DFT results

## FePd3H4 [No. 221]
DFT (r2SCAN) results
ρ: 9.32 g cm⁻³
energy relative to competing phases: 120 meV atom⁻¹
crystal binding energy relative to isolated atoms: 3.26 eV/atom

## CsBeF3 [No. 62]
hybrid DFT (HSE06) results
volume per atom: 19.2 A^3/atom
measured: volume = 18.54 Å³/atom (diffraction)

## CaCu2F8 [No. 97]
hybrid DFT (HSE06) results
calculated energy gap: 3.85 eV

## SrLaVO4 [I4mm]
r²SCAN+U results
net magnetic moment μ: 0.00 μ_B/atom

## VRuPt [No. 65]
DFT (r2SCAN) results
ρ: 13.77 g cm⁻³
crystal binding energy relative to isolated atoms: 6.00 eV/atom
DOS at the Fermi level: 0.55 per eV per atom

## silver tetrachloropalladate [No. 64]
DFT (PBE) results
ρ: 4.43 g cm⁻³
energy relative to competing phases: 8 meV atom⁻¹
crystal binding energy relative to isolated atoms: 2.56 eV/atom

## Al2SiO2N2 [No. 11]
DFT (PBE) results
bulk modulus B0: 162 GPa

## lithium aluminate [No. 36], spin-paired calculation
r²SCAN+U results
ρ: 3.34 g cm⁻³
measured: LiAlO2 (phase not stated): density = 2.55 g/cm³

## scheelite-type lithium lutetium fluoride
r²SCAN+U results
volume per atom: 11.4 A^3/atom

## ferrous hydroxide [No. 164]
r²SCAN+rVV10 results
maximum on-site magnetic moment: 3.49 μB
saturation magnetic polarisation Js: 0.00 T
E(lowest non-FM order) − E(FM): -1 meV per magnetic atom
measured: ordered moment = 3.5 μB (for Fe, 10 K, neutron powder diffraction)

## Cu2MgMn3O8 [No. 166]
r²SCAN+rVV10 results
ρ: 5.30 g cm⁻³
crystal binding energy relative to isolated atoms: 5.00 eV/atom

## Li2SmCd6 [No. 191]
a learned potential, on a structure that the potential relaxed and DFT didn't results
volume of the MLFF-optimized structure without DFT optimization: 21.90 A^3/atom
MLFF formation energy E_form of the MLFF-optimised structure without DFT re-optimisation: -0.191 eV/atom
MLP-predicted formation energy with respect to competing phases for a structure relaxed by the MLP only, without DFT: 76 meV atom⁻¹

## LiV2F7 [P-1]
DFT (r2SCAN) results
E_form: -3.20 eV/atom

## Be2(CO3)Br2 [No. 150]
r²SCAN+rVV10 results
calculated energy gap: 2.62 eV

## AlNbSe4Br4 [No. 2]
r²SCAN+D4 results
volume per atom: 29.4 A^3/atom

## CdSbS2Cl [No. 62]
hybrid DFT (HSE06) results
calculated direct band gap: 2.48 eV

## Nb4O5 [No. 139]
DFT (r2SCAN) results
net magnetic moment μ: 0.00 μ_B/atom

## CuZn(OH)3Cl [P21/m]
constrained RPA (on PBEsol's bands without spin) results
ratio of the intersite electron-transfer energy cost to the hopping-induced orbital broadening: 5.89
U/W for the frontier d manifold in the constrained random-phase approximation: 5.13
cRPA Hubbard U for the frontier d bands: 3.5 eV

## H4P2O3Cl2 [No. 1]
r²SCAN+D3 results
ρ: 1.70 g cm⁻³

## LuCrB4 [No. 65], spin-paired calculation
DFT (r2SCAN) results
E_form: -0.69 eV/atom

## Ac2MoH6 [No. 225]
DFT (r2SCAN) results
volume per atom: 13.5 A^3/atom

## K4CuInTe4 [I222]
r²SCAN+rVV10 results
volume per atom: 35.8 A^3/atom

## tetragonal GeS2 [I-42d]
HSEsol results
volume per atom: 23.4 A^3/atom
measured: volume = 22.88 Å³/atom (diffraction)

## ScNbIn2 [No. 123]
DFT (r2SCAN) results
net magnetic moment μ: 0.00 μ_B/atom